First-principles data

10H-SiC (P3m1, #156), -1% uniaxial strain along [1-100]; GLLB-SC; harmonic average of the effective mass of holes over crystal directions: 0.707 mₑ [observed: unstrained SiC (phase not stated): hole mass 1 m_e (mean value)]
CdHgI4 (P-4m2, #115); vdW-DF; C13: 7.74 GPa; C33: 11.69 GPa; C44: 4.60 GPa; ν (Hill average): 0.342
Ca3GeS (Imma, #74); HSE06; calculated Eg^dir: 1.118 eV
Zr4S5Se3 (P3m1, #156); PET-OMat-S+D3(BJ) (machine-learned potential); bulk modulus K: 40 GPa
In3P2As (P3m1, #156); revTPSS; V/N: 26.8 Å³ per atom
Sr3CdIrO6 (R-3c), +1.6% biaxial strain in the (0001) plane; r2SCAN; net magnetic moment μ: 0.09 μB per atom
PtTe (R-3m, #166), -3.6% biaxial strain in the (10-10) plane, other dimensions held; r2SCAN+D3(BJ); mean NN distance: 2.566 Å; smallest first-neighbour distance of platinum: 2.566 Å; distance from platinum to the furthest atom in its first coordination sphere: 2.702 Å
Sn2S3Te, 2D sheet; HSE06 (remark: doubtful: the cells may differ in a second way, such as a distortion that only some of them made, so their differences needn't come from the stated change); calculated Eg^dir: 0.501 eV
GeSi3 (P3m1), -3% biaxial strain in the (0001) plane; PBE; V/N: 20.2 Å³ per atom
Cu (Fm-3m, #225); PBE (remark: doubtful); C12: 122.0 GPa; ν (Hill average): 0.338; longitudinal wave velocity of the polycrystalline aggregate: 4.846 km s⁻¹ [observed: C12 121.4 GPa (A1, single crystal, 298 K, adiabatic), Poisson's ratio 0.363 (four-point resistance during three-point bending), longitudinal speed of sound 4.76 km/s (polycrystal, 295 K)]
CsSb (F-43m); PBEsol; V/N: 75.7 Å³ per atom [observed: CsSb (P212121): volume 46.16 Å³/atom (diffraction)]
α-PbO (P4/nmm, #129); optB86b-vdW; V/N: 20.2 Å³ per atom [observed: volume 19.83 Å³/atom (295 K, diffraction)]
CaSe2 (I4/mmm), +2% uniaxial strain along [001]; PET-MAD-S 1.6+D3(BJ) (machine-learned potential) (remark: without LO-TO splitting); ω_max(Γ): 246 cm^-1
In2GaSb3 (P3m1), -2% uniaxial strain along [0001]; PBEsol; a: 4.540 Å; unit cell dimension c: 10.86 Å; mass per unit volume: 5.695 g/cm^3; mean NN distance: 2.725 Å; smallest first-neighbour distance of indium: 2.786 Å; distance from indium to the furthest atom in its first coordination sphere: 2.798 Å
TiWNi2 (P4/mmm, #123); MACE-MPA-0 (machine-learned potential); Hill shear modulus: 70.53 GPa; Hill-averaged Young's modulus: 189.0 GPa; C11: 292.0 GPa; C12: 140.4 GPa; C13: 158.0 GPa; C33: 272.3 GPa
α-cristobalite SiO2 (P41212); non-SCC DFTB (tight binding); relative energy vs. the P213 polymorph: -6.61 meV atom⁻¹
BSb, 2D sheet, +2% biaxial strain in its plane; SevenNet-0 (machine-learned potential); E_strained − E_unstrained: 17.96 meV atom⁻¹; mean normal membrane stress (tension positive): 2.033 N/m
Cs2BaV4O12 (P4/mmm); SevenNet-0 (machine-learned potential); bulk modulus K: 38 GPa
TiGeO4 (Cmmm), at 5 GPa; rigid-ion Morse (force field); Hill shear modulus: 155.0 GPa; Hill-averaged Young's modulus: 391.8 GPa
NbP (I41md, #109), +1.5% biaxial strain in the (100) plane; PET-MAD-S 1.6 (machine-learned potential) (remark: without LO-TO splitting); ω_max(Γ): 351 cm^-1 [observed: unstrained NbP (non-centrosymmetric body-centred tetragonal (NbAs type), I41md): highest zone-centre phonon 389.2 cm⁻¹ (single crystal, 300 K, polarized micro-Raman)]
Nb2Ru3Co3 (P-4m2, #115), +1% uniaxial strain along [100]; PBEsol; V/N: 13.0 Å³ per atom
B2NAs (P-3m1, #164), on the lattice of B2NP; rev-vdW-DF2; mean NN distance: 1.914 Å; average of the 6 shortest interatomic distances from the As site: 2.220 Å
Zr2Ta3N5 (I4/mmm, #139); PET-OMat-S (machine-learned potential); formation energy from the elements: -1.26 eV/atom
LiBO2 (P21/c, #14), -2.25% uniaxial strain along [001]; revTPSS; calculated bandgap energy: 6.02 eV [observed: unstrained LiBO2 (P21/c): optical gap 7.56 eV (vacuum-UV transmission cutoff)]
PbTaP2Cl (Ima2, #46); PET-OMAD-S (machine-learned potential); formation energy from the elements: -0.31 eV/atom
TaVMoO8 (Cm), -2.25% biaxial strain in the (010) plane; MACE-MPA-0 (machine-learned potential); E_strained − E_unstrained: 11.21 meV atom⁻¹; average in-plane stress (tensile positive): -6.152 GPa
V2MnFe (P4/mmm, #123); LDA; DOS near EF (about ±0.2 eV): 1.007 states/eV per atom; avg. Fermi velocity vF: 2.303 10⁵ m/s; spin polarization around the Fermi energy: 39.89 %; largest atomic spin magnetic moment: 0.575 μ_B
GdScO3 (P3m1, #156); MACE-MPA-0 (machine-learned potential); formation energy from the elements: -3.55 eV/atom
LiBeAs (P4/nmm, #129), +2.25% biaxial strain in the (110) plane; HSE06@PBE; calculated Eg^dir: 1.949 eV
MnFe3 (C2/m, #12); PET-OMat-S (machine-learned potential) (remark: without LO-TO splitting); ω_max(Γ): 249 cm^-1
SiMoN2 (R-3m, #166); PBEsol; V/N: 8.8 Å³ per atom
TiMoN2 (P63/mmc), -2% biaxial strain in the (0001) plane; AM05; DOS near EF (about ±0.2 eV): 0.566 states/eV per atom